## tetragonal SrNiGeN in P4/nmm
GGA-PBEsol results
enthalpy of formation: -0.63 eV/atom

## LaPd4Sn2 in I4/mcm, (101) surface, 14.6 Å film
r2SCAN meta-GGA results
mean nearest-neighbour distance: 2.710 Å
film thickness t from the outermost nuclear positions: 13.97 Å
shortest interatomic distance: 2.614 Å

## cubic titanium gallium carbide (Ti6Ga2C) in Fm-3m, (111) surface plane, 4.7 Å thick
PBEsol+SOC results
electronic DOS in a window of about ±0.2 eV centered on the Fermi energy: 1.074 states/eV per atom
largest single-site spin moment (m_max): 0.642 Bohr magnetons
maximum magnitude of the site-projected orbital moment: 0.011 Bohr magnetons

## CaGeP2O8 in C2/c, neutral P interstitial, 48-atom cell
DFT-LDA results
remark: doubtful: the run may have ended in a false, metastable or unconverged electronic or spin state
total spin magnetic moment of the cell: 0.000 Bohr magnetons
largest single-site spin moment (m_max): 0.000 Bohr magnetons

## orthorhombic intermetallic Y5Rh2Pd in Fmmm, neutral Rh-on-Y antisite (9-fold site), relative to the pure elements, supercell of 32 atoms
r2SCAN meta-GGA results
defect formation energy: 0.54 eV

## Pd5Sn2 in Ibam
PET-OMAD-S (machine-learned potential) results
volume per atom: 16.4 Å³ per atom

## tetragonal intermetallic W3Cr2 (110) surface in P4/mmm, 8.6 Å thick
TM results
calculated bandgap: 0.00 eV

## orthorhombic intermetallic WMo3Cu2Al10 in Cmmm, neutral W-on-Mo antisite (next to 12 Al), relative to the pure elements, supercell of 32 atoms
HSE06 hybrid DFT results
remark: doubtful: it includes the strain energy of another functional's geometry
defect formation energy: 0.64 eV

## Ta3Ti2C5 in R-3m
PET-OMat-S (machine-learned potential) results
enthalpy of formation: -0.76 eV/atom

## trigonal intermetallic Ca3PtGa3Sn2 in P31m, substitutional Bi on the Sn site, 1 out of 6
r2SCAN meta-GGA results
a: 7.295 Å
lattice parameter c: 4.438 Å
average distance from the dopant site to its 9 nearest neighbors: 3.121 Å
change in average atomic volume: 1.060 %

## Cu4HfZrSe6 in Pm
r2SCAN+D3(BJ) results
enthalpy of formation: -0.82 eV/atom

## tetragonal Al2GeSe (110) surface in I-42d, 10.1 Å thick
DFT-LDA results
VBM depth below vacuum: 5.18 eV

## rhombohedral La3SO3 in R-3
SevenNet-0 (machine-learned potential) results
enthalpy of formation: -3.11 eV/atom

## 2H graphite (carbon), Al substitutional (site 1 of 2), 1 out of 48
HSE06 hybrid DFT results
remark: doubtful
total spin magnetic moment of the cell: 0.251 Bohr magnetons
largest single-site spin moment (m_max): 0.016 Bohr magnetons

## tetragonal intermetallic Fe3Co in I4/mmm, neutral Co vacancy, calculated in a cell of 32 atoms
GGA-PBEsol results
electronic DOS in a window of about ±0.4 eV centered on the Fermi energy: 0.846 states/eV per atom
degree of spin polarisation around E_F: 9.54 %
total spin magnetic moment of the cell: 69.4 Bohr magnetons
largest single-site spin moment (m_max): 2.587 Bohr magnetons

## cubic intermetallic MgZrPdZn (110) surface in F-43m, 9.2 Å thick
WC results
remark: doubtful: it includes the strain energy of another functional's geometry
surface energy σ: 1.76 J m-2

## wurtzite InSb in P63mc
GGA-PBEsol results
elastic constant C44: 16.42 GPa
Poisson's ratio (Hill): 0.298
aggregate compressional wave velocity V_P: 3.501 km/s
aggregate shear-wave velocity V_S: 1.879 km/s
Debye temperature from elastic constants: 191.6 K
observed: InSb (F-43m): Poisson's ratio = 0.298 (isotropic average of measured elastic constants), longitudinal speed of sound = 3.7 km/s, transverse speed of sound = 1.91 km/s (293 K); InSb (zincblende, F-43m): Debye temperature = 200 K (0 K)

## post-titanite CaGe2O5, substitutional Br on the O site (site 1 of 4), 1 out of 20
r2SCAN meta-GGA results
a: 7.651 Å
b-axis lattice constant: 8.445 Å
lattice parameter c: 5.851 Å
average distance from the dopant site to its 2 nearest neighbors: 2.522 Å
change in average atomic volume: 8.247 %

## tetragonal barium copper nitride (Ba2CuN2) in I4/mmm
GGA-PBEsol results
electronic DOS in a window of about ±0.4 eV centered on the Fermi energy: 0.553 states/eV per atom

## orthorhombic cobalt silicide (Co3Si) in Pmmn, (100) surface plane, 4.0 Å thick
GGA-PBEsol results
E_vac − E_F: 5.03 eV

## trigonal cesium rubidium potassium arsenide (CsRb3K2As2) in P3m1, substitutional Ge on the As site (next to 1 Cs, 3 K and 7 Rb), 1 out of 8
rSCAN results
remark: doubtful: it includes the strain energy of another functional's geometry
substitution energy E_sub: 2.26 eV

## hafnium nitride, (11-20)-cut slab, ≈8 Å thick, Hf → Mo substitution at the outermost Hf sites
BEEF-vdW results
calculated bandgap: 0.00 eV

## triclinic thallium tin trichloride in P-1
HSE06 hybrid DFT results
calculated largest energy gap near the Fermi level: 3.479 eV
calculated HOMO-LUMO energy gap ΔE_HL: 3.479 eV

## trigonal tantalum rhenium silicide (TaReSi) in P31m, neutral Re-on-Si antisite (6-fold site), relative to the pure elements, supercell of 27 atoms
vdW-DF3-opt2 results
defect formation energy: 2.67 eV

## rhombohedral cadmium zinc telluride (CdZnTe2) in R3m, neutral Te vacancy (site 4 of 8), relative to the pure elements, supercell of 48 atoms
r2SCAN meta-GGA results
remark: doubtful: it includes the strain energy of another functional's geometry
defect formation energy: 2.37 eV

## monoclinic osmium bismuth selenide (OsBiSe) in P21/c
r2SCAN meta-GGA results
a: 6.573 Å
b-axis lattice constant: 6.451 Å
lattice parameter c: 6.585 Å
D_calc: 12.37 g/cm3
mean nearest-neighbour distance: 2.545 Å
β (conventional cell): 113.2 °
observed: density = 12.54 g/cm³ (arsenopyrite type, 298 K, X-ray density)

## orthorhombic intermetallic LaNi3Cu in Imma, neutral Ni vacancy (6-fold site), calculated in a cell of 30 atoms
r2SCAN meta-GGA results
electronic DOS in a window of about ±0.4 eV centered on the Fermi energy: 0.824 states/eV per atom

## Ta5W4 in I4/mmm, (110) surface, 6.8 Å film
r2SCAN meta-GGA results
remark: doubtful: the average over energy may be far from the value at the Fermi level itself, and can even change the other way
electronic DOS in a window of about ±0.2 eV centered on the Fermi energy: 0.852 states/eV per atom

## monoclinic FrAgSnCl4F2 in C2
r2SCAN meta-GGA results
volume per atom: 29.3 Å³ per atom

## UV2 in Fd-3m, neutral V vacancy, 24-atom cell, V-rich
MACE-MPA-0 (machine-learned potential) results
defect formation energy: -1.40 eV

## tetragonal intermetallic Ba2Pt3PdZn4 in P-4m2, neutral Zn vacancy (site 2 of 3), calculated in a cell of 30 atoms
r2SCAN meta-GGA results
mean outward displacement of first-shell atoms from the defect site: 0.131 Å
maximum host-atom displacement: 0.131 Å

## β-platinum dioxide (100) surface, 8.9 Å thick
HISS results
VBM depth below vacuum: 7.98 eV